DFT results

| Crystal | Symmetry | System | Theory | Result | observed |
|---|---|---|---|---|---|
| Cs2SnBrCl3I2 | Fmm2, orthorhombic | ε_biax = +2% in the (100) plane | DD-RSH-CAM | calculated smallest valence-to-conduction band gap at the same k-point 3.446 eV | - |
| Ca2SSe | R3m, rhombohedral | using the Sr2SSe cell parameters | HSE | calculated smallest valence-to-conduction band gap at the same k-point 3.314 eV | - |
| BiSCl | P63mc, hexagonal | - | GW (G0W0 from PBEsol) | calculated smallest valence-to-conduction band gap at the same k-point 2.347 eV | BiSCl (SbSI type, Pnma): band gap = 1.89 eV |
| KNa2Sb | Fm-3m, cubic | - | GW (G0W0 from PBE) | calculated smallest valence-to-conduction band gap at the same k-point 1.534 eV | band gap = 1.0 eV |
| Zn4SSe2Te | Pmm2, orthorhombic | shear strain of +3.6% between the [100] and [010] directions | DD-PBE0 | calculated smallest valence-to-conduction band gap at the same k-point 1.989 eV | - |
| LaIrH6 | R-3m, rhombohedral | ε_biax = +2.4% in the (11-20) plane | HISS | calculated smallest valence-to-conduction band gap at the same k-point 4.651 eV | - |
| SNF | P-421c, tetragonal | pressure: 4 GPa | r²SCAN+rVV10 | calculated smallest valence-to-conduction band gap at the same k-point 3.856 eV | - |
| RbAlPH | P63mc, hexagonal | ε_biax = -3% in the (0001) plane | HSE | calculated smallest valence-to-conduction band gap at the same k-point 3.232 eV; strain energy per atom 14.48 meV per atom; average of the two in-plane principal stresses (tension taken as positive) -3.668 GPa | - |
| CaPb2SnTe4 | P4/mmm | - | HSE | calculated smallest valence-to-conduction band gap at the same k-point 1.217 eV; reciprocal of the direction-averaged inverse hole effective mass 0.148 mₑ; arithmetic mean of the Voigt and Reuss shear moduli 26.05 GPa; VRH-averaged elastic modulus E 64.75 GPa; single-crystal elastic constant C11 76.63 GPa; single-crystal elastic constant C12 41.89 GPa | - |
| Ba2TiGeO6 | Fm-3m, cubic | using the Sr2TiGeO6 cell parameters | M06-2X | calculated smallest valence-to-conduction band gap at the same k-point 8.214 eV | - |
| NaAgF2 | P63/mmc, hexagonal | - | PBEsol+D3(BJ) | calculated smallest valence-to-conduction band gap at the same k-point 1.698 eV | - |
| HgCd4SeTe4 | R3m, rhombohedral | ε_biax = +1.5% in the (0001) plane | MN15 | calculated smallest valence-to-conduction band gap at the same k-point 1.486 eV | - |
| Na3PS3 | R3m | - | HSE | calculated smallest valence-to-conduction band gap at the same k-point 3.702 eV | - |
| Ca2BiI | R-3m, rhombohedral | - | HISS+SOC | calculated smallest valence-to-conduction band gap at the same k-point 1.291 eV | - |
| CsYZnSe3 | Cmcm, orthorhombic | - | HSE | calculated smallest valence-to-conduction band gap at the same k-point 3.131 eV | band gap = 2.29 eV ((001) face, optical) |
| Zn2SSe | R3m, rhombohedral | ε_biax = +2% in the (0001) plane | GGA-PBEsol | calculated smallest valence-to-conduction band gap at the same k-point 1.385 eV | - |